Simulation summary

PBEsol gives orthorhombic Ga<sub>3</sub>AgSc<sub>2</sub> in Pmm2 a mean atomic volume of 17.5 Å³/atom.

r2SCAN predicts that monoclinic OsRbCsO<sub>2</sub>F<sub>4</sub> in Cm has a mean atomic volume of 17.7 Å³/atom.

SCAN+rVV10 gives orthorhombic ZnNa<sub>2</sub>SiS<sub>2</sub>Se<sub>2</sub> in Fmm2 (-1.2% biaxial strain in the (010) plane) a mean atomic volume of 23.3 Å³/atom.

rigid-ion Morse (force field) gives trigonal ZnBaO<sub>2</sub> in P3<sub>1</sub>21 (-3% uniaxial strain along [1-100]) a mean atomic volume of 16.9 Å³/atom. When unstrained ZnBaO2 (P3121) is measured, the volume is 16.84 Å³/atom (diffraction).